Relaxed structures from a DFT study of Pt on Sr's site in SrBi2Ta2O9 (Cmc21)

They can include metastable forms and reference structures, such as a clean host or a free molecule. Learned potentials proposed many of the starting structures, and made any amorphous part.

A periodic cell (Bi16O72PtSr7Ta16, charge +2), relaxed in r2SCAN with forces of up to 0.69 eV/Å left:
112
Lattice="0 0 -11.1166 0 11.1055 -5.5583 12.5713 -2.7764 0" pbc="T T T"
O 1.659 8.324 -15.42
O 10.381 8.318 -15.437
O 6.304 8.4 -15.112
Ta 10.48 4.206 -14.063
O 8.637 4.556 -14.124
Ta 2.102 6.98 -14.064
O 3.95 7.313 -14.112
O 0.003 6.661 -13.991
Sr 0.01 9.726 -14.015
Bi 5.104 4.014 -13.645
Bi 7.563 6.76 -13.543
Bi 5.03 9.522 -13.548
O 10.399 2.654 -12.727
O 2.156 5.437 -12.718
O 10.435 8.268 -12.708
O 10.866 5.487 -12.62
O 1.718 8.276 -12.626
O 1.569 2.675 -12.508
O 6.308 2.703 -12.37
O 6.288 5.471 -12.35
O 6.331 8.255 -12.331
O 12.567 1.558 -11.306
O 4.072 3.824 -11.254
O 8.623 6.552 -11.336
O 3.96 9.326 -11.324
O 0.001 9.941 -11.299
Pt 12.568 -0.379 -11.24
O 8.496 1.04 -11.231
Ta 10.258 1.469 -11.248
Ta 2.308 4.242 -11.249
Ta 10.468 6.897 -11.233
Sr 0.006 6.979 -11.216
Ta 2.119 9.674 -11.231
Bi 7.507 -1.26 -10.775
Bi 5.08 1.526 -10.798
Bi 7.521 4.343 -10.791
Bi 5.063 7.129 -10.749
O 11.021 -0.03 -9.98
O 1.548 2.74 -9.984
O 10.45 2.778 -9.912
O 2.125 5.544 -9.904
O 10.869 5.569 -9.853
O 1.708 8.34 -9.857
O 10.444 8.381 -9.939
O 2.188 -0.033 -9.846
O 6.248 0.061 -9.554
O 6.317 2.85 -9.57
O 6.285 5.636 -9.557
O 6.308 8.432 -9.547
O 8.699 -0.911 -8.643
O 3.864 1.886 -8.645
O 0.009 6.674 -8.565
O 12.57 -1.641 -8.458
Ta 10.508 -1.425 -8.451
Ta 2.068 1.355 -8.452
O 8.639 4.55 -8.509
O 3.944 7.308 -8.537
Sr 12.57 1.422 -8.363
Ta 10.481 4.203 -8.402
Ta 2.094 6.976 -8.402
Sr 0.009 9.734 -8.425
Bi 7.539 1.213 -8.006
Bi 5.046 3.997 -8.025
Bi 7.581 6.748 -7.963
Bi 5.005 9.513 -7.956
O 10.398 8.191 -7.214
O 2.142 -0.035 -7.119
O 10.861 -0.031 -7.095
O 10.49 2.711 -7.147
O 1.702 2.755 -7.099
O 2.093 5.496 -7.135
O 10.938 5.49 -7.06
O 1.657 8.276 -7.062
O 6.272 -0.097 -6.787
O 6.268 2.66 -6.808
O 6.292 5.454 -6.783
O 6.305 8.227 -6.764
O 8.605 1.016 -5.77
O 3.963 3.771 -5.756
O 8.678 6.483 -5.789
O 3.911 9.265 -5.777
Ta 10.45 1.347 -5.675
Sr 0.003 1.375 -5.67
Ta 2.118 4.12 -5.674
O 0.001 4.366 -5.714
Sr 0.006 6.886 -5.665
Ta 10.526 6.981 -5.681
Ta 2.072 9.755 -5.675
O 0.004 10.011 -5.722
Bi 5.024 1.583 -5.265
Bi 7.508 -1.22 -5.227
Bi 7.586 4.376 -5.243
Bi 5.029 7.107 -5.221
O 2.126 0.036 -4.356
O 10.487 2.807 -4.36
O 2.092 5.576 -4.352
O 10.854 0.026 -4.277
O 1.709 2.797 -4.28
O 10.923 5.558 -4.301
O 6.244 0.092 -4.021
O 6.309 2.84 -4.024
O 6.294 5.62 -4.007
O -0.001 1.148 -2.991
Sr 12.57 1.408 -2.992
Ta 10.489 -1.436 -2.914
O 8.681 -0.941 -2.901
Ta 2.082 1.343 -2.908
O 3.883 1.859 -2.906
Bi 7.467 1.212 -2.523
O 2.187 -0.117 -1.628
O 10.991 -0.107 -1.388
O 6.249 -0.086 -1.23

A periodic cell (Bi36O162PtSr17Ta36, charge +2), relaxed in r2SCAN with forces of up to 0.12 eV/Å left:
252
Lattice="12.5713 8.3291 0 12.5713 -8.3291 0 0 0 -16.6749" pbc="T T T"
Bi 7.511 -1.205 -16.307
Bi 17.631 -1.205 -16.307
Bi 5.07 1.557 -16.318
Bi 20.073 1.557 -16.317
Bi 7.566 4.354 -16.309
Bi 17.577 4.353 -16.309
O 14.111 -5.55 -15.52
O 11.029 -5.55 -15.519
O 10.461 -2.746 -15.491
O 14.68 -2.748 -15.49
O 2.172 0.027 -15.458
O 22.967 0.028 -15.46
O 10.46 2.84 -15.503
O 14.682 2.839 -15.502
O 10.859 0.036 -15.401
O 14.283 0.035 -15.401
O 10.89 5.593 -15.414
O 14.251 5.592 -15.414
O 6.277 -2.672 -15.11
O 18.865 -2.673 -15.11
O 6.256 0.097 -15.096
O 18.885 0.097 -15.095
O 6.328 2.862 -15.099
O 18.813 2.862 -15.099
O 3.865 1.903 -14.205
O 21.276 1.903 -14.205
O 12.571 -1.618 -14.107
O 8.622 -1.024 -14.109
O 16.52 -1.026 -14.109
O 12.571 3.929 -14.066
O 8.628 4.563 -14.106
O 16.514 4.563 -14.106
O 12.57 -7.2 -14.011
Ta 10.469 -1.336 -13.971
Ta 14.672 -1.336 -13.971
Ta 2.063 1.364 -14.004
Sr 12.571 1.421 -13.993
Ta 23.078 1.364 -14.004
Ta 10.475 4.196 -14.014
Ta 14.667 4.196 -14.014
Sr 12.571 6.941 -14.009
Sr 12.57 -4.101 -13.912
Bi 7.529 -4.328 -13.54
Bi 17.613 -4.328 -13.541
Bi 5.016 -1.567 -13.515
Bi 20.126 -1.567 -13.515
Bi 7.536 1.228 -13.516
Bi 17.605 1.228 -13.515
O 10.877 -5.568 -12.654
O 14.264 -5.568 -12.654
O 10.478 -2.832 -12.725
O 14.663 -2.832 -12.725
O 2.167 -0.039 -12.708
O 22.974 -0.041 -12.71
O 10.464 2.717 -12.726
O 14.678 2.717 -12.726
O 10.88 -0.038 -12.613
O 14.262 -0.037 -12.614
O 10.872 5.525 -12.626
O 14.27 5.525 -12.626
O 6.289 -2.858 -12.318
O 18.853 -2.859 -12.318
O 6.262 -0.083 -12.324
O 18.88 -0.083 -12.324
O 6.292 2.685 -12.335
O 18.849 2.685 -12.334
O 8.616 -4.54 -11.335
O 16.525 -4.54 -11.336
O 12.57 -3.923 -11.28
O 3.939 -1.778 -11.306
O 21.202 -1.778 -11.305
O 8.625 1.012 -11.331
O 16.517 1.011 -11.331
O 12.571 1.636 -11.286
O 12.571 7.211 -11.328
Sr 12.571 -6.928 -11.199
Ta 10.461 -4.176 -11.229
Ta 14.68 -4.176 -11.229
Sr 12.571 -1.393 -11.172
Ta 10.467 1.4 -11.217
Ta 14.675 1.4 -11.217
Sr 12.571 4.156 -11.226
Ta 10.475 6.926 -11.216
Ta 14.666 6.927 -11.216
Bi 7.531 -1.208 -10.753
Bi 17.61 -1.208 -10.753
Bi 5.03 1.575 -10.738
Bi 20.111 1.575 -10.738
Bi 7.543 4.348 -10.748
Bi 17.599 4.348 -10.747
O 10.45 -2.695 -9.952
O 14.691 -2.695 -9.952
O 10.445 2.87 -9.951
O 14.696 2.87 -9.951
O 2.104 0.072 -9.94
O 23.037 0.073 -9.941
O 10.859 -5.504 -9.846
O 14.283 -5.504 -9.847
O 10.861 0.064 -9.835
O 14.281 0.064 -9.835
O 10.896 5.612 -9.837
O 14.246 5.611 -9.838
O 6.297 -2.679 -9.547
O 18.845 -2.679 -9.547
O 6.267 0.095 -9.545
O 18.875 0.095 -9.544
O 6.303 2.876 -9.545
O 18.839 2.876 -9.545
O 12.571 -7.158 -8.508
O 12.571 -1.62 -8.518
O 8.611 -0.999 -8.538
O 16.53 -1 -8.538
O 3.953 1.776 -8.54
O 21.188 1.776 -8.54
O 12.571 3.914 -8.518
Ta 10.479 4.186 -8.451
Ta 14.663 4.186 -8.451
O 8.637 4.577 -8.546
O 16.505 4.577 -8.545
Ta 10.463 -6.924 -8.448
Ta 14.679 -6.924 -8.448
Sr 12.571 -4.149 -8.432
Ta 10.459 -1.37 -8.448
Ta 14.683 -1.37 -8.448
Sr 12.571 1.389 -8.427
Sr 12.571 6.978 -8.429
Bi 7.53 -4.323 -7.968
Bi 17.611 -4.323 -7.968
Bi 5.022 -1.555 -7.989
Bi 20.12 -1.555 -7.99
Bi 7.537 1.211 -7.973
Bi 17.605 1.211 -7.973
O 10.457 -2.841 -7.165
O 14.684 -2.841 -7.164
O 2.112 -0.073 -7.173
O 23.029 -0.074 -7.174
O 10.448 2.708 -7.173
O 14.693 2.708 -7.173
O 10.857 -5.599 -7.053
O 14.284 -5.598 -7.053
O 10.868 -0.045 -7.058
O 14.273 -0.045 -7.058
O 10.893 5.508 -7.056
O 14.248 5.509 -7.056
O 6.282 -2.857 -6.776
O 18.86 -2.857 -6.776
O 6.245 -0.07 -6.765
O 18.896 -0.071 -6.765
O 6.297 2.687 -6.768
O 18.844 2.686 -6.768
O 8.608 -4.53 -5.753
O 16.533 -4.53 -5.752
O 3.94 -1.79 -5.773
O 21.201 -1.79 -5.774
O 8.624 0.994 -5.763
O 16.517 0.994 -5.763
Sr 12.571 -6.934 -5.671
Ta 10.459 -4.181 -5.672
Ta 14.682 -4.181 -5.672
O 12.571 -3.93 -5.736
Sr 12.571 -1.401 -5.686
Ta 10.463 1.395 -5.683
Ta 14.678 1.395 -5.684
O 12.571 1.623 -5.735
Ta 10.477 6.916 -5.684
Ta 14.665 6.916 -5.683
O 12.571 7.205 -5.72
Sr 12.571 4.146 -5.634
Bi 7.509 -1.206 -5.196
Bi 17.633 -1.207 -5.196
Bi 5.042 1.572 -5.218
Bi 20.099 1.571 -5.218
Bi 7.581 4.366 -5.213
Bi 17.561 4.366 -5.213
O 10.485 -2.702 -4.385
O 14.656 -2.703 -4.384
O 2.15 0.096 -4.411
O 22.991 0.096 -4.412
O 10.452 2.854 -4.398
O 14.69 2.853 -4.398
O 10.866 -5.48 -4.254
O 14.276 -5.48 -4.254
O 10.878 0.049 -4.271
O 14.264 0.049 -4.271
O 10.873 5.616 -4.276
O 14.268 5.615 -4.276
O 6.278 -2.704 -3.989
O 18.863 -2.705 -3.99
O 6.257 0.105 -3.995
O 18.883 0.106 -3.995
O 6.324 2.867 -4.004
O 18.817 2.868 -4.004
O 12.57 -7.182 -3.026
Sr 12.571 -4.119 -2.975
O 8.613 -1.03 -2.993
O 16.529 -1.032 -2.992
O 12.571 3.907 -2.984
O 8.633 4.564 -2.986
O 16.509 4.564 -2.987
O 12.57 -1.637 -2.902
Ta 10.464 -1.336 -2.933
Ta 14.678 -1.336 -2.933
Ta 2.083 1.346 -2.918
Ta 23.058 1.345 -2.919
Sr 12.571 1.407 -2.86
O 3.89 1.853 -2.919
O 21.252 1.854 -2.92
Ta 10.481 4.187 -2.878
Ta 14.661 4.187 -2.879
Sr 12.571 6.947 -2.851
Bi 7.442 -4.299 -2.51
Bi 17.699 -4.299 -2.509
Bi 4.968 -1.555 -2.371
Bi 20.176 -1.555 -2.369
Bi 7.533 1.214 -2.416
Bi 17.609 1.214 -2.415
O 2.16 -0.135 -1.672
O 22.98 -0.136 -1.673
O 10.412 -2.913 -1.635
O 14.728 -2.912 -1.635
O 10.461 2.683 -1.621
O 14.681 2.684 -1.62
O 10.842 -0.083 -1.484
O 14.3 -0.083 -1.484
O 10.907 5.48 -1.494
O 14.235 5.481 -1.494
O 10.989 -5.669 -1.377
O 14.151 -5.669 -1.376
O 6.268 -2.849 -1.213
O 18.874 -2.85 -1.213
O 6.251 -0.077 -1.2
O 18.891 -0.077 -1.2
O 6.326 2.704 -1.235
O 18.816 2.704 -1.235
O 21.229 -1.791 -0.251
O 12.57 -3.978 -0.216
O 3.914 -1.789 -0.249
O 8.607 1.013 -0.203
O 16.535 1.012 -0.203
O 12.571 1.591 -0.183
O 12.57 7.222 -0.186
Pt 12.57 -5.899 -0.109
O 8.495 -4.488 -0.102
O 16.645 -4.489 -0.102
Ta 10.264 -4.077 -0.135
Ta 14.877 -4.077 -0.135
Ta 2.056 -1.358 -0.113
Ta 23.088 -1.358 -0.113
Sr 12.571 -1.316 -0.083
Ta 10.451 1.38 -0.11
Ta 14.691 1.38 -0.11
Sr 12.571 4.134 -0.086

A periodic cell (Bi16O72PtSr7Ta16, charge +4), relaxed in HSE06 with forces of up to 0.12 eV/Å left:
112
Lattice="0 0 -11.1166 0 11.1055 -5.5583 12.5713 -2.7764 0" pbc="T T T"
O 10.37 8.233 -15.367
O 1.607 8.47 -15.448
O 6.321 8.388 -15.117
O 8.685 4.535 -14.215
O 3.892 7.372 -14.167
Ta 10.508 4.198 -14.074
O 0.013 6.698 -14.06
Ta 2.065 7.019 -14.073
Sr 12.526 6.971 -13.944
Bi 5.096 3.94 -13.564
Bi 7.552 6.724 -13.493
Bi 5.048 9.495 -13.535
O 2.154 5.454 -12.769
O 10.467 2.706 -12.687
O 10.852 5.515 -12.652
O 1.679 8.245 -12.626
O 10.403 8.313 -12.634
O 1.621 2.613 -12.492
O 6.339 2.664 -12.374
O 6.31 5.413 -12.352
O 6.296 8.195 -12.341
O 3.93 9.289 -11.366
O 8.635 0.97 -11.318
O 3.998 3.802 -11.296
O 0.011 4.333 -11.346
Ta 2.249 4.258 -11.293
O 8.621 6.541 -11.325
Ta 2.099 9.673 -11.255
O 0.003 9.945 -11.294
Ta 10.385 1.458 -11.239
Pt 0.081 2.365 -11.206
Sr 12.549 4.193 -11.218
Ta 10.442 6.895 -11.222
O 0.327 0.334 -10.934
Bi 5.075 1.506 -10.757
Bi 7.482 4.306 -10.759
Bi 5.019 7.135 -10.771
Bi 7.543 -1.254 -10.733
O 1.563 0.104 -10.197
O 11.098 -0.085 -9.964
O 1.545 2.775 -9.928
O 10.858 5.529 -9.87
O 2.108 5.59 -9.946
O 1.706 8.373 -9.861
O 10.48 2.726 -9.846
O 10.475 8.297 -9.841
O 6.311 0.091 -9.584
O 6.257 2.854 -9.563
O 6.247 5.629 -9.57
O 6.295 8.413 -9.592
O 3.787 1.588 -8.82
O 8.72 -0.894 -8.676
O 3.893 7.317 -8.574
O 8.662 4.521 -8.496
O 0.014 6.723 -8.526
Ta 2.086 6.93 -8.452
Sr 12.539 6.935 -8.544
Ta 10.503 -1.433 -8.448
Ta 1.985 1.393 -8.4
Sr 12.537 1.438 -8.351
Ta 10.477 4.204 -8.379
O 12.538 -1.626 -8.308
Bi 5.133 9.547 -8.059
Bi 7.528 1.195 -7.986
Bi 5.035 3.972 -7.951
Bi 7.452 6.731 -8.049
O 2.122 -0.174 -7.311
O 2.089 5.491 -7.162
O 10.81 -0.003 -7.097
O 1.794 2.714 -7.085
O 10.528 2.761 -7.075
O 10.569 8.19 -7.078
O 10.939 5.565 -7.025
O 1.633 8.31 -7.024
O 6.347 -0.176 -6.812
O 6.205 2.595 -6.802
O 6.268 5.386 -6.819
O 6.251 8.169 -6.829
Ta 2.258 9.643 -5.785
O 8.615 1.021 -5.727
Ta 10.447 1.319 -5.656
O 3.945 3.758 -5.734
Sr 12.55 4.047 -5.678
O 0.032 4.306 -5.734
O 8.503 6.57 -5.722
Sr 12.531 -1.384 -5.644
Ta 2.114 4.152 -5.626
Ta 10.257 6.923 -5.648
O 4.01 9.436 -5.596
Bi 7.536 -1.199 -5.258
Bi 4.979 1.57 -5.165
Bi 7.503 4.248 -5.2
Bi 5.112 7.045 -5.17
O 2.161 0.097 -4.479
O 10.981 5.593 -4.365
O 2.084 5.652 -4.412
O 10.847 -0.001 -4.253
O 10.547 2.783 -4.335
O 1.732 2.848 -4.244
O 6.294 0.045 -4.005
O 6.28 2.83 -4.029
O 6.295 5.59 -4.019
O 0.058 1.11 -3.065
Sr 12.562 1.404 -2.959
O 3.889 1.802 -2.986
Ta 10.529 -1.462 -2.856
Ta 2.071 1.312 -2.934
O 8.746 -1.007 -2.823
Bi 7.546 1.15 -2.439
O 2.218 -0.207 -1.722
O 11.093 -0.16 -1.385
O 6.334 -0.153 -1.263

A periodic cell (Bi16O72PtSr7Ta16, charge +3, net moment 1 μB), relaxed in HSE06 with forces of up to 0.12 eV/Å left:
112
Lattice="0 0 -11.1166 0 11.1055 -5.5583 12.5713 -2.7764 0" pbc="T T T"
O 1.601 8.471 -15.453
O 10.396 8.214 -15.365
O 6.314 8.4 -15.12
O 8.684 4.527 -14.224
O 3.884 7.345 -14.172
Ta 10.514 4.198 -14.06
O 0.005 6.691 -14.082
Ta 2.056 6.989 -14.052
Sr 12.541 6.994 -13.972
Bi 5.079 3.948 -13.542
Bi 7.548 6.73 -13.471
Bi 5.039 9.517 -13.499
O 2.106 5.427 -12.789
O 10.867 5.547 -12.687
O 10.477 2.788 -12.63
O 1.676 8.237 -12.626
O 10.434 8.333 -12.64
O 1.702 2.545 -12.448
O 6.323 2.648 -12.381
O 6.307 5.401 -12.351
O 6.267 8.167 -12.351
O 0.015 4.24 -11.37
O 3.924 9.291 -11.36
Ta 10.381 1.423 -11.258
O 4.002 3.838 -11.334
Ta 2.227 4.223 -11.261
O 8.629 6.552 -11.341
Ta 2.083 9.687 -11.259
O 0.006 9.944 -11.31
O 8.598 1.042 -11.249
Pt 0.114 2.238 -11.199
Sr 12.544 4.162 -11.231
Ta 10.459 6.913 -11.231
O 0.421 0.211 -10.86
Bi 5.007 7.136 -10.773
Bi 7.54 -1.251 -10.712
Bi 5.063 1.503 -10.71
Bi 7.493 4.306 -10.73
O 1.692 0.114 -10.156
O 11.045 -0.154 -10.028
O 2.095 5.658 -10.004
O 10.872 5.514 -9.902
O 10.512 8.275 -9.851
O 1.69 8.393 -9.852
O 10.547 2.696 -9.827
O 1.73 2.908 -9.778
O 6.303 0.084 -9.575
O 6.25 2.865 -9.557
O 6.252 5.643 -9.571
O 6.286 8.411 -9.589
O 8.704 -0.931 -8.661
O 3.854 1.51 -8.743
Sr 12.529 6.962 -8.556
O 3.887 7.335 -8.562
Ta 10.508 -1.42 -8.472
O 8.67 4.507 -8.549
O 0.014 6.719 -8.518
Ta 2.076 6.933 -8.464
Ta 2.022 1.429 -8.384
Sr 12.543 1.419 -8.388
Ta 10.491 4.192 -8.412
O 12.567 -1.591 -8.323
Bi 7.447 6.752 -8.051
Bi 7.529 1.182 -7.95
Bi 5.122 9.54 -8.042
Bi 5.035 3.985 -7.913
O 2.114 -0.17 -7.293
O 10.805 0.031 -7.15
O 2.094 5.465 -7.2
O 10.517 2.792 -7.061
O 10.932 5.593 -7.06
O 10.557 8.244 -7.062
O 1.819 2.681 -7.01
O 1.614 8.297 -7.025
O 6.326 -0.166 -6.796
O 6.222 2.609 -6.786
O 6.279 5.394 -6.823
O 6.25 8.168 -6.831
Ta 2.243 9.635 -5.787
Sr 12.533 -1.386 -5.651
O 8.613 1.019 -5.742
Ta 10.454 1.328 -5.671
O 3.957 3.796 -5.727
Sr 12.544 4.052 -5.683
O 0.029 4.309 -5.748
O 8.504 6.579 -5.72
Ta 10.26 6.92 -5.66
Ta 2.116 4.16 -5.619
O 4.003 9.413 -5.633
Bi 7.578 -1.202 -5.179
Bi 4.996 1.554 -5.158
Bi 7.513 4.253 -5.171
Bi 5.097 7.05 -5.147
O 2.125 0.108 -4.482
O 10.974 5.581 -4.391
O 2.079 5.681 -4.444
O 10.835 -0.04 -4.335
O 10.539 2.753 -4.312
O 1.741 2.879 -4.213
O 6.29 0.061 -3.999
O 6.298 2.818 -4.01
O 6.289 5.592 -4.013
O 8.667 -1.127 -3.01
O 0.036 1.161 -3.041
O 3.899 1.775 -3.004
Ta 10.498 -1.42 -2.855
Ta 2.075 1.323 -2.918
Sr 12.533 1.378 -2.937
Bi 7.518 1.182 -2.413
O 2.205 -0.232 -1.748
O 10.799 0.021 -1.58
O 6.333 -0.156 -1.252

A periodic cell (Bi16O72PtSr7Ta16, charge +2), relaxed in HSE06 with forces of up to 0.11 eV/Å left:
112
Lattice="0 0 -11.1166 0 11.1055 -5.5583 12.5713 -2.7764 0" pbc="T T T"
O 10.218 8.256 -15.406
O 1.643 8.474 -15.424
O 6.281 8.46 -15.119
O 8.651 4.521 -14.203
O 3.899 7.337 -14.177
Ta 10.474 4.175 -14.061
O 0.01 6.708 -14.097
Ta 2.071 6.976 -14.053
Sr 12.534 6.854 -13.986
Bi 4.979 3.925 -13.497
Bi 7.496 6.74 -13.506
Bi 5.04 9.547 -13.502
O 2.136 5.349 -12.875
O 10.462 2.771 -12.661
O 10.841 5.536 -12.709
O 10.579 8.363 -12.728
O 1.72 8.205 -12.612
O 6.275 2.632 -12.362
O 6.24 8.18 -12.367
O 1.433 2.348 -12.318
O 6.276 5.408 -12.344
O 3.817 3.654 -11.444
O 0.041 4.483 -11.407
O 8.633 6.626 -11.404
O 3.932 9.344 -11.357
Ta 10.542 1.349 -11.299
Ta 2.022 4.202 -11.312
Ta 10.459 6.939 -11.263
O 0.025 9.914 -11.335
O 8.736 0.926 -11.249
Sr 12.523 4.195 -11.247
Ta 2.093 9.687 -11.21
Bi 5.068 1.557 -10.801
Bi 7.547 -1.189 -10.749
Bi 7.503 4.356 -10.733
Bi 5.036 7.159 -10.74
Pt 0.502 1.38 -10.61
O 11.259 -0.277 -10.165
O 2.162 0.371 -10.236
O 2.144 5.586 -10
O 10.466 8.326 -9.95
O 10.839 5.539 -9.937
O 10.561 2.659 -9.833
O 1.548 2.848 -9.767
O 1.728 8.386 -9.844
O 6.316 0.131 -9.602
O 6.232 2.94 -9.609
O 6.305 5.707 -9.58
O 6.26 8.485 -9.585
O 0.075 0.949 -8.753
O 8.716 -0.868 -8.658
Ta 10.475 -1.399 -8.552
O 8.673 4.519 -8.551
O 0.034 6.738 -8.588
O 4.001 1.741 -8.495
Ta 10.497 4.185 -8.458
Ta 2.077 6.926 -8.45
Sr 12.523 6.963 -8.508
O 3.896 7.358 -8.518
Sr 12.558 1.476 -8.433
Ta 2.23 1.39 -8.338
Bi 7.508 1.232 -7.979
Bi 7.531 6.773 -7.95
Bi 5.051 9.526 -7.976
Bi 5.038 4.029 -7.93
O 2.146 -0.178 -7.311
O 10.949 0 -7.247
O 2.075 5.426 -7.235
O 10.351 8.263 -7.197
O 10.559 2.797 -7.1
O 10.975 5.574 -7.113
O 1.691 2.623 -7.027
O 1.606 8.254 -7.019
O 6.296 -0.104 -6.814
O 6.237 2.657 -6.785
O 6.297 5.432 -6.814
O 6.261 8.212 -6.809
O 8.662 1.001 -5.868
O 3.905 3.768 -5.814
O 0.03 4.345 -5.766
O 8.637 6.515 -5.83
Ta 2.085 9.698 -5.777
Ta 10.489 1.334 -5.723
Sr 12.525 4.08 -5.679
Ta 10.423 6.976 -5.697
O 3.893 9.437 -5.735
Sr 12.521 -1.432 -5.638
Ta 2.075 4.153 -5.63
O 12.555 7.725 -5.622
Bi 5.045 1.585 -5.198
Bi 7.517 4.336 -5.171
Bi 7.572 -1.188 -5.149
Bi 5.051 7.128 -5.139
O 2.098 0.13 -4.495
O 2.093 5.688 -4.486
O 10.85 -0.037 -4.427
O 10.93 5.559 -4.39
O 10.519 2.734 -4.343
O 1.705 2.895 -4.187
O 6.327 0.155 -4.025
O 6.257 2.874 -4.005
O 6.282 5.672 -4.047
O 12.528 -1.651 -3.108
O 8.64 -1.003 -3.094
Ta 10.492 -1.383 -2.884
Ta 2.008 1.343 -2.86
Sr 12.494 1.4 -2.944
O 3.816 1.825 -2.88
Bi 7.544 1.188 -2.434
O 2.113 -0.287 -1.844
O 10.823 0.066 -1.693
O 6.322 -0.107 -1.255

A periodic cell (Bi16O72PtSr7Ta16, charge +1, net moment 1 μB), relaxed in HSE06 with forces of up to 0.11 eV/Å left:
112
Lattice="0 0 -11.1166 0 11.1055 -5.5583 12.5713 -2.7764 0" pbc="T T T"
O 10.413 8.292 -15.399
O 1.65 8.452 -15.387
O 6.298 8.454 -15.096
O 8.67 4.547 -14.168
O 0.023 6.7 -14.087
O 3.898 7.337 -14.145
Ta 10.502 4.182 -14.01
Ta 2.068 6.892 -14
Sr 12.523 6.994 -14.024
Bi 7.535 6.787 -13.467
Bi 5.016 9.531 -13.48
Bi 5.044 4.008 -13.445
O 2.121 5.363 -12.847
O 10.496 2.805 -12.658
O 10.867 5.572 -12.67
O 1.699 8.204 -12.6
O 10.459 8.343 -12.647
O 1.685 2.529 -12.496
O 6.291 2.674 -12.341
O 6.31 5.44 -12.324
O 6.251 8.202 -12.338
O 3.895 3.771 -11.391
O 3.915 9.351 -11.36
O 8.642 1.06 -11.31
O 0.029 4.436 -11.344
O 8.64 6.61 -11.298
Ta 2.063 9.686 -11.305
O 0.02 9.943 -11.347
Ta 10.495 1.34 -11.222
Ta 2.042 4.142 -11.192
Sr 12.51 4.162 -11.218
Ta 10.472 6.957 -11.237
Bi 7.55 -1.183 -10.683
Bi 5.008 1.589 -10.685
Bi 7.53 4.358 -10.685
Bi 5.021 7.138 -10.694
O 1.857 0.258 -10.219
O 2.125 5.709 -10.049
O 10.53 2.801 -9.882
O 10.868 5.57 -9.877
O 10.62 8.363 -9.868
O 10.86 0.045 -9.85
O 1.708 8.435 -9.832
O 1.733 2.974 -9.721
O 6.311 0.15 -9.563
O 6.246 2.926 -9.562
O 6.264 8.476 -9.565
O 6.286 5.689 -9.546
O 8.64 -0.98 -8.571
O 3.885 1.662 -8.647
O 3.919 7.333 -8.571
Ta 10.497 -1.368 -8.505
Ta 2.022 1.427 -8.472
O 8.642 4.52 -8.547
O 0.031 6.733 -8.513
Ta 2.087 6.945 -8.502
Sr 12.526 6.901 -8.495
O 12.546 -1.594 -8.403
Sr 12.508 1.403 -8.433
Ta 10.473 4.174 -8.445
Bi 7.553 1.18 -7.963
Bi 5.107 9.554 -7.974
Bi 5.038 3.999 -7.912
Bi 7.525 6.749 -7.909
O 2.107 -0.178 -7.344
O 2.118 5.418 -7.26
O 10.832 0 -7.089
O 10.509 2.76 -7.091
O 10.889 5.545 -7.085
O 10.261 8.264 -7.146
O 1.738 2.652 -7.016
O 1.716 8.232 -7.01
O 6.308 -0.116 -6.791
O 6.26 2.629 -6.813
O 6.289 5.409 -6.782
O 6.266 8.198 -6.787
O 12.547 7.369 -5.891
O 3.916 3.775 -5.765
O 0.031 4.358 -5.762
Sr 12.504 -1.402 -5.739
O 8.641 1.013 -5.731
Ta 10.475 1.339 -5.655
Sr 12.519 4.098 -5.673
Ta 2.085 4.186 -5.713
O 8.605 6.532 -5.746
Ta 10.413 6.951 -5.68
Ta 2.156 9.593 -5.689
O 3.963 9.385 -5.622
Bi 7.542 -1.183 -5.171
Bi 5.093 1.589 -5.21
Bi 7.561 4.346 -5.113
Bi 5.062 7.12 -5.107
O 2.053 0.158 -4.51
O 2.098 5.684 -4.488
O 10.943 5.581 -4.358
O 10.93 -0.03 -4.302
O 10.527 2.779 -4.325
O 1.675 2.856 -4.218
O 6.3 0.117 -4.006
O 6.289 2.896 -4.012
O 6.321 5.691 -3.985
O 8.607 -1.035 -3.041
Ta 2.19 1.409 -3.038
O 3.972 1.775 -2.989
Ta 10.409 -1.378 -2.834
Sr 12.525 1.378 -2.842
O 0.01 1.092 -2.62
Bi 7.538 1.241 -2.348
O 2.269 -0.229 -1.802
O 10.773 0.042 -1.581
O 6.335 -0.128 -1.242
Pt 0.7 0.866 -0.719
